Within SevenNet-l3i5 (machine-learned potential), zirconium silicate (P-3m1) is found to have an atomic volume of 23 A^3/atom. As measured, ZrSiO4 (I41/amd) has a volume of 10.90 Å³/atom (diffraction).
Sn6SSe5 (C2/m) was studied in PET-OMat-S (machine-learned potential) (remark: without LO-TO splitting), where its highest optical phonon frequency at Γ equals 150 cm⁻¹.
Within GGA-PBEsol, YSc4GaN6 (Cm) (+0.5% biaxial strain in the (100) plane) is found to have a computed band-gap energy of 0.3 eV.
Within GLLB-SC, HfO2 (Pnma) (on the lattice of TiO2) (remark: doubtful) is found to have a direction-averaged hole mass mh (harmonic mean) of 3.166 m_0.
CsAgO (I4/mmm) (+1% biaxial strain in the (001) plane) was studied in HSE06, where its computed band-gap energy equals 2.7 eV.
Nd2MnRhO6 (P21/c) was studied in PBE+U, where its ΔHf equals -2.7 eV atom⁻¹.
Hf2Zr2Si3Ge (Pm) (-1.2% biaxial strain in the (001) plane) was studied in SCAN, where its computed band-gap energy equals 0.0 eV.
aluminum nitride (-0.5% uniaxial strain along [0001]) was studied in GGA-PBE, where its me* equals 0.30 m_0.
Hf2WTiO8 (Pm) (-2.4% biaxial strain in the (001) plane) was studied in PW91, where its net spin moment equals 0.0 μB/atom.
Within GGA-PBEsol, Al2NP (P-4m2) is found to have an atomic volume of 15 A^3/atom.
Within LDA, silicon diselenide (P21/c) is found to have a relative energy E_rel (reference: Ibam structure) of -18.06 meV per atom.
AgRu3 (Pm-3m) was studied in LDA (remark: doubtful), where its wavenumber of the lowest-lying optical phonon at the Brillouin zone centre (negative if imaginary) equals 103.7 cm⁻¹.